First-principles data

La4SnBi2 (I-42d)
functional: r2SCAN+rVV10
incompressibility: 52 GPa

CaAl2C2 (P-3m1, no. 164)
functional: r2SCAN
shear modulus G: 117 GPa
Young's modulus E: 271 GPa

Y2IrO6 (P2_1/c, no. 14)
functional: r2SCAN
shear modulus G: 40 GPa
Young's modulus E: 100 GPa

CaNi4Sb2 (I4/mcm, no. 140)
functional: r2SCAN
calculated band gap: 0.00 eV

primitive tetragonal YRh4B4
functional: r2SCAN
volume: 11.6 Å³/atom
experiment: volume 11.59 Å³/atom (diffraction)

Cs8Hg7CrH8F48 (Cm, no. 8)
functional: r2SCAN
density: 4.86 g/cm³
E_hull (compound itself excluded from the hull): 9 meV per atom
atomisation energy per atom: 2.84 eV per atom
density of states at the Fermi energy: 0.24 per eV per atom

(021)-oriented Ca2LaIr surface (Pnma, no. 62)
functional: r2SCAN+rVV10
surface energy γ: 0.76 J m-2

(11-1)-oriented Y2Co3Si5 surface (C2/c, no. 15)
functional: r2SCAN
work function Φ: 4.01 eV

In2GeSe (I-42d, no. 122)
functional: r2SCAN+rVV10
remark: no self-trapped carrier was found
self-trapping energy of the hole polaron: 0.00 eV

(103)-oriented ThCr2Si2-type SmCo2Si2 surface, no spin
functional: PBEsol
work function Φ: 4.07 eV

Ti4AgC3 (P63/mmc)
functional: PBEsol
shear modulus G: 88 GPa
Young's modulus E: 227 GPa

(012)-oriented SnGe4O10 surface (P-1, no. 2)
functional: r2SCAN
surface energy γ: 1.21 J m-2

Sr2Ca2NF5 (Immm)
functional: r2SCAN+rVV10
calculated band gap: 2.38 eV

Nb5Pt (Cmmm)
functional: r2SCAN
volume: 17.4 Å³/atom

Sc7TaW12O48 (P1, no. 1)
functional: HSEsol
remark: the magnetic order is undecided
magnetization M: 0.03 μ_B/atom

Mn3Al (Fm-3m, no. 225)
functional: r2SCAN
E_f: -0.16 eV per atom